First-principles data

Q: What does DFT-PBE give for HfTiO4 [Pmmn] (at 5 GPa)?
A: The maximum first-shell Ti–neighbour separation r_max is 1.961 angstrom and the volumetric change is -3.062 %.

Task: estimate the DFT-PBE result for monoclinic In3PAs2 [C2] (C2 ordering, 50% unlike pairs).
Answer: E_form -0.24 eV/atom

Task: estimate the DFT-PBE result for orthorhombic ZnCuLa [Imm2].
Answer: crystal density 6.898 g/cm^3, avg. NN distance rNN 2.782 angstrom, unit-cell edge length a 4.555 angstrom, lattice parameter b 7.367 angstrom, c 7.684 angstrom and mean bond length between the La site and its 14 nearest neighbours 3.284 angstrom

Task: estimate the PBE+D3(BJ) result for monoclinic Sn4S7Se [Pm] (uniaxial strain ε = -3% along [100]).
Answer: energy difference ΔE with respect to the unstrained lattice 7.533 meV per atom and applied uniaxial stress (σ > 0 for tension) -3.482 GPa

Task: estimate the DFT-PBEsol result for monoclinic Ta2ScYO8 [P2] (uniaxial strain ε = -1% along [010]).
Answer: energy difference ΔE with respect to the unstrained lattice 0.420 meV per atom and applied uniaxial stress (σ > 0 for tension) -0.884 GPa

Task: estimate the DFT-PBE result for rhombohedral GaIn2BiO6 [R3].
Answer: θD from the mean sound velocity 363.6 K

Q: What does DFT-PBE give for KYHf2O6 [P4/mmm]?
A: The hole effective mass (harmonic mean over directions) is 1.609 m_0.

Q: What does DFT-PBE give for tetragonal InH2F [P4/mmm]?
A: The theoretical band gap is 0.00 eV.

Q: What does SevenNet-l3i5 (machine-learned potential) give for PbGe9 [Imm2] (remark: without LO-TO splitting)?
A: The ω_max(Γ) is 225 cm⁻¹.

Q: What does WC give for spinel manganese gallium oxide (remark: not the ground state)?
A: The largest on-site spin moment is 4.110 Bohr magnetons.
In the lab, it shows an ordered moment of 3.6 μB (spinel, for Mn, Mn2+ on tetrahedral A sites, neutron diffraction).

Q: What does SevenNet-0 (machine-learned potential) give for tetragonal CuPb2TeO6 [I4/m] (remark: without LO-TO splitting)?
A: The ω_max(Γ) is 599 cm⁻¹.

Q: What does LAK give for NaAgO [F-43m] (remark: doubtful: it includes the strain energy of another functional's geometry)?
A: The energy per atom referenced to the I4/mmm structure is 274.2 meV per atom.

Task: estimate the DFT-PBE result for monoclinic GaIn5As6 [Cm] (biaxially strained by +3.6% in the (001) plane, cell otherwise fixed).
Answer: energy difference ΔE with respect to the unstrained lattice 25.47 meV per atom and avg. in-plane stress (+ = tension) 3.666 GPa

Q: What does DFT-r2SCAN give for hexagonal AgK5Te3 [P-62m]?
A: The mean atomic volume is 43.9 Å3/atom.

Task: estimate the DFT-r2SCAN result for tetragonal Sn7Ir5 [I4mm] ((001) plane strained biaxially by -4.5%).
Answer: DOS within ~0.4 eV of EF 0.251 states/eV per atom, energy difference ΔE with respect to the unstrained lattice 93.58 meV per atom and avg. in-plane stress (+ = tension) -18.00 GPa

Task: estimate the DFT-PBE result for rhombohedral Hf4S7Se [R3m].
Answer: crystal density 5.918 g/cm^3, avg. NN distance rNN 2.571 angstrom, unit-cell edge length a 7.415 angstrom and mean bond length between the Hf site and its 6 nearest neighbours 2.577 angstrom

Task: estimate the DFT-PBE result for pyrargyrite (silver orthothioantimonite).
Answer: unit-cell edge length a 10.93 angstrom, c 9.639 angstrom, crystal density 5.408 g/cm^3, avg. NN distance rNN 2.447 angstrom, shortest S nearest-neighbour distance 2.438 angstrom and maximum first-shell S–neighbour separation r_max 2.500 angstrom
When it is measured, a = 11.052, c = 8.718 Å (pyrargyrite) and the density is 5.83 g/cm³ (pyrargyrite, single crystal).

Q: What does DFT-PBE give for monoclinic GeSi2N4 [Pm]?
A: The average electron effective mass is 0.48 m_0.

Q: What does optB88-vdW give for rhombohedral TiCrCN [R3m]?
A: The DOS within ~0.2 eV of EF is 0.679 states/eV per atom, the ⟨vF⟩ is 2.567 10⁵ m/s, the near-EF spin polarization is 42.58 % and the largest on-site spin moment is 1.681 Bohr magnetons.

Q: What does DFT-PBE give for cubic Co3Nb [Pm-3m] (lattice fixed to that of NbRu3)?
A: The elastic stiffness constant C12 is 58.88 GPa, the elastic stiffness constant C44 is 75.60 GPa, the largest on-site spin moment is 0.845 Bohr magnetons, the Poisson's ratio (Hill) is 0.234, the longitudinal wave speed cL in a polycrystal is 4.329 km/s and the transverse wave speed cT in a polycrystalline solid is 2.552 km/s.

Q: What does PET-MAD-S 1.6+D3(BJ) (machine-learned potential) give for tetragonal copper monobromide [P4/nmm] (lattice fixed to that of CuI) (remark: without LO-TO splitting)?
A: The ω_max(Γ) is 149 cm⁻¹.
Experiment gives unstrained CuBr (F-43m) a highest zone-centre phonon of 138 cm⁻¹ (single crystal, 80 K, Raman).

Task: estimate the DFT (LDA) result for trigonal chromium diselenide [P-3m1].
Answer: DOS within ~0.2 eV of EF 0.627 states/eV per atom, ⟨vF⟩ 3.521 10⁵ m/s, near-EF spin polarization 68.36 % and largest on-site spin moment 2.675 Bohr magnetons

Task: estimate the DFT-PBE result for trigonal SnSi3Ge4 [P3m1].
Answer: DOS within ~0.2 eV of EF 0.086 states/eV per atom

Task: estimate the DFT-PBEsol result for orthorhombic Co2MoTa [Cmmm].
Answer: E_form -0.04 eV/atom